First-principles data

At the GGA-PBEsol level, Fe [Fm-3m, #225] (remark: doubtful) shows a magnetic moment of 0.2 μB/atom. Experiment gives Fe (Im-3m) a saturation moment per atom of 2.22 μB (magnetization).
According to GGA-PBEsol, a (001)-oriented MnP surface [Pnma, #62] (5.8 Å slab) has a magnetic moment of 0.9 μB/atom.
At the GGA-PBE level, a (001) film of Co2Ni2Cu (about 12 Å thick (on the ordered crystal's own axes)) shows a magnetic moment of 0.9 μB/atom.
According to rev-vdW-DF2, a 2D form of CrPS4 [C2/m, #12] (layer count 1) has a magnetic moment of 0.5 μB/atom.
According to GGA-PBEsol, a (11-20)-oriented L11 CoPt surface [R-3m, #166] (9.3 Å slab) has a magnetic moment of 1.1 μB/atom.
At the rev-vdW-DF2 level, a 2D form of CuFeI4 [P2/m, #10] (layer count 1) shows a magnetic moment of 0.8 μB/atom.
At the GGA-PBEsol level, the (0001) surface of CoNi3 [P63/mmc] (8.0 Å film) shows a magnetic moment of 0.9 μB/atom.
According to GGA-PBEsol, Fe3CoPtNi [Amm2, #38] has a magnetic moment of 1.8 μB/atom.
At the GGA-PBE level, Co2NiAl3 [P-3m1] shows a magnetic moment of 0.2 μB/atom.
According to GGA-PBEsol, a (110)-oriented TiVN2 surface [P4/mmm, #123] (6.2 Å slab) has a magnetic moment of 0.1 μB/atom.
According to WC, a 2D form of CoBr2 has a magnetic moment of 1.0 μB/atom.
According to GGA-PBE, MnFe2 [Fmmm, #69] has a magnetic moment of 1.7 μB/atom.
At the r²SCAN level, TiAlGa2O6 [R3, #146] shows a magnetic moment of 0.1 μB/atom.
At the DFT-LDA level, a (111)-oriented Cu3Au-type MnZn3 surface (8.8 Å slab) (remark: not the ground state) shows a magnetic moment of 0.9 μB/atom.
At the DFT-LDA level, a thin film exposing the (110) face of Co (approximately 9 Å thick, with Ni on the outermost Co sites) shows a magnetic moment of 1.4 μB/atom.
According to r²SCAN, a (001)-oriented cubic Mo4GaS8 surface (14.7 Å slab) has a magnetic moment of 0.1 μB/atom.